strontium titanium iridium oxide SrTiIrO6 (P312, no. 149) | r2SCAN shifted to the HSE06 gap | refractive index in the long-wavelength limit 2.37 | high-frequency dielectric constant 5.59 | n(589 nm) 2.83 | double refraction at long wavelengths 0.308 | Δn(589 nm) 0.697 | optical absorption edge at 1 μm⁻¹ (direct transitions only) 2.17 eV
Ag2CuCl2F (Cmc21) | r2SCAN+rVV10 shifted to the HSE06 gap | refractive index in the long-wavelength limit 2.20 | high-frequency dielectric constant 4.84 | n(589 nm) 2.41 | double refraction at long wavelengths 0.103 | Δn(589 nm) 0.245 | optical absorption edge at 1 μm⁻¹ (direct transitions only) 2.44 eV
barium nickel uranium sulfide BaNiUS3 (Cmcm, no. 63) | r2SCAN shifted to the HSE06 gap | refractive index in the long-wavelength limit 3.13 | high-frequency dielectric constant 9.79 | n(589 nm) 3.27 | double refraction at long wavelengths 0.478 | Δn(589 nm) 0.419 | optical absorption edge at 1 μm⁻¹ (direct transitions only) 1.07 eV
C6H8I4N4Pb (C2/c, no. 15) | r2SCAN+rVV10 shifted to the HSE06 gap | refractive index in the long-wavelength limit 2.15 | high-frequency dielectric constant 4.64 | n(589 nm) 2.36 | double refraction at long wavelengths 0.258 | Δn(589 nm) 0.335 | optical absorption edge at 1 μm⁻¹ (direct transitions only) 2.66 eV
YHfSbO6 (P-31c, no. 163) | r2SCAN shifted to the HSE06 gap | refractive index in the long-wavelength limit 1.91 | high-frequency dielectric constant 3.63 | n(589 nm) 1.93 | double refraction at long wavelengths 0.085 | Δn(589 nm) 0.091 | constringence 46
KGaGeO4 (P31c) | r2SCAN shifted to the HSE06 gap | refractive index in the long-wavelength limit 1.62 | high-frequency dielectric constant 2.62 | n(589 nm) 1.64 | double refraction at long wavelengths 0.023 | Δn(589 nm) 0.025 | constringence 48
Na2Cr(CO3)(PO4) (P21/m, no. 11) | r2SCAN+U shifted to the HSE06 gap | refractive index in the long-wavelength limit 1.62 | high-frequency dielectric constant 2.61 | n(589 nm) 1.63 | double refraction at long wavelengths 0.115 | Δn(589 nm) 0.123 | constringence 47
rubidium scandium tin iodide RbScSnI6 (P312, no. 149) | r2SCAN+rVV10 shifted to the HSE06 gap | refractive index in the long-wavelength limit 2.14 | high-frequency dielectric constant 4.59 | n(589 nm) 2.32 | double refraction at long wavelengths 0.120 | Δn(589 nm) 0.220 | constringence 6.0
potassium uranium chloride K2UCl8 (C2/m, no. 12) | r2SCAN+rVV10 shifted to the HSE06 gap | refractive index in the long-wavelength limit 2.00 | high-frequency dielectric constant 4.00 | n(589 nm) 1.64 | double refraction at long wavelengths 0.247 | Δn(589 nm) 0.414 | optical absorption edge at 1 μm⁻¹ (direct transitions only) 1.89 eV
C2H5N2Cl (Cmc21, no. 36) | r2SCAN+rVV10 shifted to the HSE06 gap | refractive index in the long-wavelength limit 1.64 | high-frequency dielectric constant 2.68 | n(589 nm) 1.66 | double refraction at long wavelengths 0.209 | Δn(589 nm) 0.221 | constringence 50
NiB12H12 (C2/c, no. 15) | r2SCAN+rVV10 shifted to the HSE06 gap | refractive index in the long-wavelength limit 1.82 | high-frequency dielectric constant 3.30 | n(589 nm) 1.85 | double refraction at long wavelengths 0.163 | Δn(589 nm) 0.188 | constringence 31
Ba4SnF10 (I4/m) | r2SCAN shifted to the HSE06 gap | refractive index in the long-wavelength limit 1.59 | high-frequency dielectric constant 2.53 | n(589 nm) 1.61 | double refraction at long wavelengths 0.000 | Δn(589 nm) 0.001 | constringence 48
CaRh2TeO6 (R3) | r2SCAN shifted to the HSE06 gap | refractive index in the long-wavelength limit 2.81 | high-frequency dielectric constant 7.92 | n(589 nm) 3.20 | double refraction at long wavelengths 0.186 | Δn(589 nm) 0.269 | optical absorption edge at 1 μm⁻¹ (direct transitions only) 2.52 eV
barium iridium oxide Ba5Ir2O10 (C2221, no. 20) | r2SCAN shifted to the HSE06 gap | refractive index in the long-wavelength limit 2.61 | high-frequency dielectric constant 6.81 | n(589 nm) 2.27 | double refraction at long wavelengths 0.488 | Δn(589 nm) 1.375 | optical absorption edge at 1 μm⁻¹ (direct transitions only) 1.33 eV
AlZrBr7 (Pc) | r2SCAN+rVV10 shifted to the HSE06 gap | refractive index in the long-wavelength limit 1.86 | high-frequency dielectric constant 3.45 | n(589 nm) 1.92 | double refraction at long wavelengths 0.053 | Δn(589 nm) 0.069 | constringence 19
tetragonal Sr2MgMoO6 | r2SCAN shifted to the HSE06 gap | refractive index in the long-wavelength limit 2.16 | high-frequency dielectric constant 4.67 | n(589 nm) 2.25 | double refraction at long wavelengths 0.003 | Δn(589 nm) 0.003 | constringence 16
francium copper arsenide Fr3Cu3As2 (R-3m, no. 166) | r2SCAN+rVV10 shifted to the HSE06 gap | refractive index in the long-wavelength limit 2.62 | high-frequency dielectric constant 6.85 | n(589 nm) 3.08 | double refraction at long wavelengths 0.095 | Δn(589 nm) 0.205 | optical absorption edge at 1 μm⁻¹ (direct transitions only) 1.94 eV
K2Cd2(SO4)3 (P212121, no. 19) | r2SCAN shifted to the HSE06 gap | refractive index in the long-wavelength limit 1.61 | high-frequency dielectric constant 2.59 | n(589 nm) 1.62 | double refraction at long wavelengths 0.002 | Δn(589 nm) 0.002 | constringence 72
copper tungsten oxide Cu2WO4 (P-1, no. 2) | r2SCAN shifted to the HSE06 gap | refractive index in the long-wavelength limit 2.46 | high-frequency dielectric constant 6.04 | n(589 nm) 2.71 | double refraction at long wavelengths 0.178 | Δn(589 nm) 0.220 | optical absorption edge at 1 μm⁻¹ (direct transitions only) 2.40 eV
potassium sodium tungsten bromide KNaWBr6 (P-31c, no. 163) | r2SCAN+U+rVV10 shifted to the HSE06 gap | refractive index in the long-wavelength limit 1.97 | high-frequency dielectric constant 3.89 | n(589 nm) 2.06 | double refraction at long wavelengths 0.002 | Δn(589 nm) 0.137 | optical absorption edge at 1 μm⁻¹ (direct transitions only) 1.38 eV
C2H7CeO8S (P-1, no. 2) | r2SCAN+rVV10 shifted to the HSE06 gap | refractive index in the long-wavelength limit 1.57 | high-frequency dielectric constant 2.47 | n(589 nm) 1.58 | double refraction at long wavelengths 0.055 | Δn(589 nm) 0.057 | constringence 93
RbK2Gd(PO4)2 (P-3m1, no. 164) | r2SCAN shifted to the HSE06 gap | refractive index in the long-wavelength limit 1.59 | high-frequency dielectric constant 2.53 | n(589 nm) 1.60 | double refraction at long wavelengths 0.003 | Δn(589 nm) 0.003 | constringence 78
cesium vanadium oxide Cs4V2O7 (C2/m, no. 12) | r2SCAN shifted to the HSE06 gap | refractive index in the long-wavelength limit 1.79 | high-frequency dielectric constant 3.20 | n(589 nm) 1.82 | double refraction at long wavelengths 0.086 | Δn(589 nm) 0.091 | constringence 32
cobalt fluoride CoF2 (P42/mnm, no. 136) | r2SCAN+U shifted to the HSE06 gap | refractive index in the long-wavelength limit 1.54 | high-frequency dielectric constant 2.38 | n(589 nm) 1.55 | double refraction at long wavelengths 0.019 | Δn(589 nm) 0.019 | constringence 67; vs experiment: refractive index = 1.547 (at 589 nm, greatest principal value), electronic permittivity = 2.25 (rutile, single crystal, in the basal plane, 300 K, infrared reflectivity)
rubidium potassium gold arsenide RbK2Au3As2 (R-3m, no. 166) | r2SCAN+rVV10 shifted to the HSE06 gap | refractive index in the long-wavelength limit 2.99 | high-frequency dielectric constant 8.93 | n(589 nm) 3.95 | double refraction at long wavelengths 0.281 | Δn(589 nm) 0.907 | optical absorption edge at 1 μm⁻¹ (direct transitions only) 1.46 eV
Cs2Mo4O13 (P-1) | r2SCAN shifted to the HSE06 gap | refractive index in the long-wavelength limit 1.98 | high-frequency dielectric constant 3.93 | n(589 nm) 2.04 | double refraction at long wavelengths 0.042 | Δn(589 nm) 0.042 | constringence 25
Ca2GeTe3 (Immm, no. 71) | r2SCAN+rVV10 shifted to the HSE06 gap | refractive index in the long-wavelength limit 3.33 | high-frequency dielectric constant 11.1 | double refraction at long wavelengths 0.746 | Δn(589 nm) 0.523 | optical absorption edge at 1 μm⁻¹ (direct transitions only) 1.59 eV | computed absorption edge offset above E_g 0.00 eV
wurtzite-stannite Cu2CdSiSe4 | r2SCAN shifted to the HSE06 gap | refractive index in the long-wavelength limit 2.70 | high-frequency dielectric constant 7.28 | n(589 nm) 2.95 | double refraction at long wavelengths 0.064 | Δn(589 nm) 0.139 | optical absorption edge at 1 μm⁻¹ (direct transitions only) 1.71 eV
C8H20N14Ni (P-1) | r2SCAN+rVV10 shifted to the HSE06 gap | refractive index in the long-wavelength limit 1.79 | high-frequency dielectric constant 3.20 | n(589 nm) 1.87 | double refraction at long wavelengths 0.413 | Δn(589 nm) 0.490 | optical absorption edge at 1 μm⁻¹ (direct transitions only) 2.38 eV
Cu(O2)(SeO3) (P21/c) | r2SCAN shifted to the HSE06 gap | refractive index in the long-wavelength limit 1.93 | high-frequency dielectric constant 3.71 | n(589 nm) 2.01 | double refraction at long wavelengths 0.183 | Δn(589 nm) 0.206 | constringence 14
GdVO3 (Pnma) | r2SCAN+U shifted to the HSE06 gap | refractive index in the long-wavelength limit 2.22 | high-frequency dielectric constant 4.92 | n(589 nm) 2.35 | double refraction at long wavelengths 0.063 | Δn(589 nm) 0.128 | optical absorption edge at 1 μm⁻¹ (direct transitions only) 2.36 eV
KPbCuCl6 (C2) | r2SCAN+rVV10 shifted to the HSE06 gap | refractive index in the long-wavelength limit 2.13 | high-frequency dielectric constant 4.53 | n(589 nm) 2.28 | double refraction at long wavelengths 0.394 | Δn(589 nm) 0.420 | optical absorption edge at 1 μm⁻¹ (direct transitions only) 1.01 eV